1. LiIrIn2 intermetallic (space group Fm-3m, No. 225): PET-OMat-S (machine-learned potential) V/N 18 Å^3/atom [experimental value: volume = 16.88 Å³/atom (diffraction)]
2. Sc5InN6 (scandium indium nitride) (space group P2/m, No. 10): PBEsol hole effective mass (harmonic mean over directions) 0.431 m₀